Calculated properties

Rb4P3Br3 [#8] was studied in PBE, where its volume equals 46.9 Å³/atom.

Within PBEsol, Y2O3 (yttrium(III) oxide) [#114] is found to have a volume of 17.5 Å³/atom. Measurements on Y2O3 (Ia-3) find a volume of 14.81 Å³/atom (diffraction).

KBiTi2O6 [#121] was studied in PBEsol, where its volume equals 11.7 Å³/atom.

Within PBE, B2 PdCu [Pm-3m] is found to have a volume of 13.7 Å³/atom. Experiment gives PdCu (Pm-3m) a volume of 13.34 Å³/atom (diffraction).

Within PBEsol, Pb2ZrNbO6 [#99] is found to have a volume of 13.9 Å³/atom.

Cd4SSe3 [Cm] (+1% uniaxial strain along [010]) was studied in MACE-MPA-0 (machine-learned potential), where its volume equals 29.3 Å³/atom.

Pr3GaC [Pm-3m] was studied in r2SCAN, where its volume equals 25.5 Å³/atom.

Within CHGNet 0.3.0 (machine-learned potential), calcite-type cadmium(II) carbonate is found to have a volume of 12.1 Å³/atom. When it is measured, the volume is 11.39 Å³/atom (diffraction).

Within revPBE, FeNiO2 [#12] (-1% isotropic strain within the (100) plane) is found to have a volume of 9.8 Å³/atom.

Within LDA, HfW3Mo2N6 [P-3m1] is found to have a volume of 10.0 Å³/atom.

Within MACE-MPA-0 (machine-learned potential), CoPd [#65] is found to have a volume of 13.4 Å³/atom.

La4N3F3 [P2/m] was studied in PET-MAD-S 1.6 (machine-learned potential), where its volume equals 17.7 Å³/atom.

Within PBEsol, HfSi3C4 [#156] is found to have a volume of 11.6 Å³/atom.

Within SCAN, Cr3Si [Pm-3n] (at 8 GPa) is found to have a volume of 10.8 Å³/atom. Experimentally, Cr3Si (Pm-3n) at ambient pressure has a volume of 11.81 Å³/atom (diffraction).

N-phase sodium niobium oxide (+1.6% isotropic strain within the (0001) plane) was studied in PBEsol, where its volume equals 12.2 Å³/atom. Experimentally, unstrained NaNbO3 (R3c) has a volume of 11.93 Å³/atom (84 K, diffraction).

Cd2SeTe [#166] was studied in PET-OMat-S (machine-learned potential), where its volume equals 26.3 Å³/atom.

Ta2NbCo2 [#127] was studied in PBE, where its volume equals 15.2 Å³/atom.

Within PBE, Pd (palladium) is found to have a volume of 15.3 Å³/atom. When Pd (Fm-3m) is measured, the volume is 14.75 Å³/atom (diffraction).

Ni2GeSi [#25] was studied in PET-OMat-S (machine-learned potential), where its volume equals 12.4 Å³/atom.

Rb3TiF7 [P4/mbm] was studied in PBE, where its volume equals 18.9 Å³/atom. Experiment gives Rb3TiF7 (P4/mbm) a volume of 18.28 Å³/atom (diffraction).

CoNi2Si6 [#139] (+2% [100] uniaxial strain) was studied in revPBE, where its volume equals 13.4 Å³/atom.

Within LDA, hcp copper is found to have a volume of 10.9 Å³/atom. As measured, Cu (Fm-3m) has a volume of 11.58 Å³/atom (diffraction).

SrCuFeF6 [#163] was studied in PBE+U, where its volume equals 15.0 Å³/atom.

Ag6O2ClBr [#123] was studied in SevenNet-0 (machine-learned potential), where its volume equals 18.1 Å³/atom.